DFT-PBEsol gives A15 Nb3Sn [Pm-3n] an atomic volume of 18.1 Å^3/atom. Experimentally, it has a volume of 18.49 Å³/atom (diffraction).
DFT (r2SCAN) predicts that zinc-blende SiGe [F-43m] has an atomic volume of 21.3 Å^3/atom.